| compound | symmetry | experimental value | method | calculated energy gap [eV] |
|---|---|---|---|---|
| Hf3Ta2NbN6 | P3m1 | - | AM05 | 0.00 |
| Ne | Fm-3m | Ne (Fm-3m): band gap 21.58 eV (at an unstated temperature, by optical transmission, on a film) | LDA+SOC | 11.50 |
| V2IrRh | Cmmm | - | HISS | 0.00 |
| tetragonal AgCuBi | I4/mmm, no. 139 | - | SCAN | 0.00 |